Calculated properties

r2SCANh predicts that VGa2O4 [No. 74] has a computed least direct gap of 0.61 eV, a density of 5.85 g/cm³ and an energy above competing phases of 54 meV/atom.

In experiments on Bi2Te2Se (R-3m), the band gap is 0.3 eV. HSE06 hybrid DFT predicts that tetradymite-type Bi2Te2Se [R-3m] has a computed least direct gap of 0.50 eV.

HSE06 hybrid DFT gives NbSiO4 [No. 141] a computed least direct gap of 2.58 eV.

In the lab, FeSi2 (Cmce) shows a smallest direct gap of 0.87 eV (β, 298 K, optical measurements). r2SCAN meta-GGA predicts that iron disilicide [No. 64] has a computed least direct gap of 1.02 eV.

Experiment gives Sr2Ta2O7 (Cmcm) a band gap of 4.6 eV. HSE06 hybrid DFT gives strontium pyrotantalate [No. 63] a computed least direct gap of 4.50 eV, a density of 6.99 g/cm³ and an energy above competing phases of -21 meV/atom.

HSE06 hybrid DFT gives HfZrSeS5 [Pm] a computed least direct gap of 1.91 eV and a computed band gap with spin-orbit coupling of 1.80 eV.

HSE06 hybrid DFT predicts that CrSrHO2 [No. 123] has a computed least direct gap of 2.69 eV and a computed band gap with spin-orbit coupling of 2.69 eV.

r2SCAN meta-GGA predicts that CaY2O4 [Fd-3m] has a computed least direct gap of 4.91 eV.

HSE06 hybrid DFT predicts that ScSbS3 [P21/m] has a computed least direct gap of 1.71 eV.

HSEsol predicts that NbZrO4F [No. 9] has a computed least direct gap of 4.78 eV, a computed band gap with spin-orbit coupling of 4.64 eV, a density of 5.09 g/cm³ and an energy above competing phases of 46 meV/atom.

HSE06 hybrid DFT gives ordered Zr0.75Ti0.25O2 [No. 2] a computed least direct gap of 4.83 eV, a computed band gap with spin-orbit coupling of 4.78 eV, a density of 5.49 g/cm³ and an energy above competing phases of 29 meV/atom.

HSE06 hybrid DFT predicts that Cu3Er2RbSe5 [No. 63] (remark: 4f levels left out) has a computed least direct gap of 2.19 eV and a computed band gap with spin-orbit coupling of 1.93 eV.

HSE06 hybrid DFT predicts that SrGeTeO6 [No. 149] has a computed least direct gap of 5.43 eV, a computed band gap with spin-orbit coupling of 5.25 eV, a density of 5.25 g/cm³ and an energy above competing phases of -64 meV/atom.

HSE06+D3 predicts that BiGeTe3 [R-3] has a computed least direct gap of 0.62 eV, a computed band gap with spin-orbit coupling of 0.12 eV, a density of 7.05 g/cm³ and an energy above competing phases of -9 meV/atom.

HSE06 hybrid DFT predicts that WBa3N4 [No. 61] has a computed least direct gap of 2.94 eV.

HSE06 hybrid DFT predicts that CuCdAlS3 [C2221] has a computed least direct gap of 2.47 eV and a computed band gap with spin-orbit coupling of 2.46 eV.

HSE06 hybrid DFT gives barium chloride iodide [No. 129] a computed least direct gap of 4.59 eV.

Experiment gives ZnSb (Pbca) a band gap of 0.5 eV (298 K). HSE06 hybrid DFT gives orthorhombic ZnSb [Pbca] a computed least direct gap of 0.95 eV and a computed band gap with spin-orbit coupling of 0.56 eV.

HSE06 hybrid DFT gives ZnLa2BaO5 [No. 140] a computed least direct gap of 4.93 eV.

HSE06 hybrid DFT predicts that Al3SmSrO7 [No. 35] (remark: 4f levels left out) has a computed least direct gap of 6.20 eV.

HSE06 hybrid DFT gives nitryl hexafluoroarsenate [No. 12] a computed least direct gap of 6.01 eV and a computed band gap with spin-orbit coupling of 5.96 eV.

HSE06 hybrid DFT gives GaMg2CuS4 [No. 121] a computed least direct gap of 2.96 eV and a computed band gap with spin-orbit coupling of 2.96 eV.

HSE06 hybrid DFT gives HgBeSi2P4 [No. 82] a computed least direct gap of 2.13 eV, a computed band gap with spin-orbit coupling of 1.84 eV, a density of 4.32 g/cm³ and an energy above competing phases of 38 meV/atom.

Experiment gives Bi2GeTe4 (alloy, R-3m) a band gap of 0.18 eV (10 K, photon-energy-dependent ARPES). Experiment gives Bi2GeTe4 (trigonal, R-3m) a band gap of 0.19 eV. HSE06 hybrid DFT gives Bi2GeTe4 [No. 160] a computed least direct gap of 0.60 eV and a computed band gap with spin-orbit coupling of 0.00 eV.